First-principles data

r²SCAN gives rhombohedral ZnAlAsSe (space group R3m) a lowest optical phonon at the zone centre (negative if imaginary) of 66.49 cm⁻¹.

r²SCAN+D3(BJ) predicts that triclinic C10H18Br2N4S2Sn (space group P-1) (-1.2% [010] uniaxial strain) has a volume of 11.1 Å³/atom. Measurements on unstrained C10H18Br2N4S2Sn (P-1) find a volume of 11.75 Å³/atom (293 K, diffraction).

GGA-PBEsol gives layered LiCrO2 (space group R-3m) (spins ferromagnetic) a volume of 8.7 Å³/atom. Experimentally, LiCrO2 (R-3m) has a volume of 8.76 Å³/atom (diffraction).

r²SCAN gives monoclinic BaZrPbO5 (space group C2/c) a mean electron effective mass of 0.40 m_e.

MS-B86bl predicts that tetragonal ruthenium oxide (RuO2) (space group P4_2/mnm) (ε_biax = +0.5% in the (110) plane) has a volume of 10.7 Å³/atom. Experiment gives unstrained RuO2 (P42/mnm) a volume of 10.45 Å³/atom (diffraction).

AM05 predicts that trigonal InGa3N2As2 (space group P3m1) has a formation energy of -0.15 eV/atom.

HSE predicts that hexagonal Ti3ZrBi2P2 (space group P-6m2) (pressure: 2.5 GPa) has a volume of 18.8 Å³/atom.

GGA-PBEsol predicts that MnFe7 (space group I4/mmm) (+5.4% shear strain between [100] and [001]) has a net magnetic moment of 1.96 μB/atom.